{"compound": "CdGe2MgO6", "space_group": "No. 146", "method": "PET-OMAD-S (machine-learned potential)", "lowest optical phonon at the zone centre (negative if imaginary) [cm⁻¹]": 128.8}
{"compound": "Al4GeS10Si", "space_group": "No. 31", "method": "PET-OMat-S (machine-learned potential)", "lowest optical phonon at the zone centre (negative if imaginary) [cm⁻¹]": -52.06}
{"compound": "Mg2O6SiSn", "space_group": "No. 146", "method": "r2SCAN meta-GGA", "lowest optical phonon at the zone centre (negative if imaginary) [cm⁻¹]": 203.4}
{"compound": "Ga2AlPAs2", "space_group": "I-4m2", "method": "PET-MAD-S 1.6 (machine-learned potential)", "lowest optical phonon at the zone centre (negative if imaginary) [cm⁻¹]": 85.40}
{"compound": "ZrS2", "system": "sheet", "method": "PET-MAD-S 1.6 (machine-learned potential)", "lowest optical phonon at the zone centre (negative if imaginary) [cm⁻¹]": 164.5}
{"compound": "BaTe3Zr", "space_group": "No. 194", "method": "MACE-MPA-0 (machine-learned potential)", "lowest optical phonon at the zone centre (negative if imaginary) [cm⁻¹]": -40.32}
{"compound": "WSiC2", "space_group": "R3m", "method": "PET-OMAD-S (machine-learned potential)", "lowest optical phonon at the zone centre (negative if imaginary) [cm⁻¹]": 134.9}
{"compound": "C11b NbSi2", "space_group": "No. 139", "method": "GGA-PBEsol", "lowest optical phonon at the zone centre (negative if imaginary) [cm⁻¹]": 269.0}
{"compound": "MoW", "space_group": "No. 67", "system": "6 GPa", "method": "EAM (force field)", "lowest optical phonon at the zone centre (negative if imaginary) [cm⁻¹]": 104.4}
{"compound": "Cl3Sc", "space_group": "No. 176", "method": "GGA-PBEsol", "lowest optical phonon at the zone centre (negative if imaginary) [cm⁻¹]": 41.51, "mean electronic relative permittivity": 3.319, "long-wavelength refractive index (mean over directions)": 1.822, "birefringence (extraordinary less ordinary index)": 0.364}
{"compound": "zinc-blende BeSe", "space_group": "No. 216", "system": "shear strain of +3% between the [110] and [001] directions", "method": "GGA-PBEsol", "lowest optical phonon at the zone centre (negative if imaginary) [cm⁻¹]": 498.7, "mean electronic relative permittivity": 6.127, "long-wavelength refractive index (mean over directions)": 2.475, "lab value": "unstrained BeSe (F-43m): electronic permittivity 6.1"}
{"compound": "Sc2GeSiO7", "space_group": "Cm", "method": "r2SCAN meta-GGA", "lowest optical phonon at the zone centre (negative if imaginary) [cm⁻¹]": 106.5, "mean electronic relative permittivity": 3.448, "long-wavelength refractive index (mean over directions)": 1.857}